Calculated properties

PBEsol gives Ni2CuIn5 (Imm2, orthorhombic) (under an applied pressure of 16 GPa) a volume of 16.4 Å³/atom.

r2SCAN predicts that Ga2ZnN (Cmcm, orthorhombic) has a volume of 13.4 Å³/atom.

r²SCAN+rVV10 gives Ca2Ni3CuSnSi (P3m1, trigonal) a volume of 18.3 Å³/atom.

r2SCAN gives RuAl3 (P63/mmc) a volume of 15.2 Å³/atom.

r2SCAN gives CsGaSe2 (Immm, orthorhombic) (under an applied pressure of 8 GPa) a volume of 26.4 Å³/atom.

r²SCANh gives Ag2HfSO6 (Fm-3m) (at 10 GPa) a volume of 9.9 Å³/atom.

SevenNet-0 (machine-learned potential) gives Cs2KInCl4 (Cm, monoclinic) a volume of 39.2 Å³/atom.

PBEsol gives post-aragonite CaCO3 (Pmmn, orthorhombic) (under an applied pressure of 4 GPa) a volume of 9.9 Å³/atom. In experiments on CaCO3 (R-3c) at ambient pressure, the volume is 12.27 Å³/atom (diffraction).